* hexagonal LaRh$_4$Te [P$\bar{6}$m2, hexagonal]: r²SCAN net moment 0.0 μB per atom
* cubic WSeBr [F$\bar{4}$3m, cubic]: HSE calculated least direct gap 1.82 eV
* cubic FeCo$_2$As [Fm$\bar{3}$m, cubic]: r²SCAN net moment 1.6 μB per atom
* rhombohedral IrF$_3$ [R$\bar{3}$c, rhombohedral]: GGA-PBE energy of formation -1.3 eV per atom [measured: formation enthalpy = -1013 kJ/mol for Ir2F6 (0 K)]
* monoclinic Fe$_3$(PO$_4$)$_2$ [P2$_1$/c, monoclinic]: HSE calculated band gap 3.7 eV
* orthorhombic LiAgIn$_2$Te$_4$ [P222$_1$, orthorhombic]: r²SCAN volume 34 Å³ per atom
* Rb3As7 [Cm]: HSEsol calculated band gap 2.3 eV
* Cs2Ag2F5 [P4/mmm]: r²SCAN+rVV10 (remark: the magnetic order is undecided) net moment 0.0 μB per atom
* tetragonal Hf$_3$CuAu$_2$In$_3$ [P$\bar{4}$m2, tetragonal]: r²SCAN calculated band gap 0.0 eV
* monoclinic KAu$_3$Te$_2$ [C2/m, monoclinic]: r²SCAN calculated band gap 0.0 eV
* Na3OsO6 [P21]: r²SCAN energy of formation -1.4 eV per atom
* tetragonal Mn$_2$RuO$_4$ [P4$_1$, tetragonal]: r²SCAN density 5.88 g/cm³, energy above competing phases 92 meV/atom, cohesive energy 5.09 eV/atom
* tetragonal LaCrOSe [P4/nmm, tetragonal]: HSE calculated band gap 1.6 eV
* tetragonal CoMn$_3$Te$_4$ [P$\bar{4}$2m, tetragonal]: r²SCAN+rVV10 density 5.43 g/cm³, energy above competing phases 75 meV/atom, cohesive energy 3.56 eV/atom
* orthorhombic Na$_2$BeCl$_4$ [Cmcm, orthorhombic]: GGA-PBE density 1.93 g/cm³, energy above competing phases 30 meV/atom, cohesive energy 3.34 eV/atom
* triclinic TlThF$_5$ [P$\bar{1}$, triclinic]: HSE calculated band gap 5.7 eV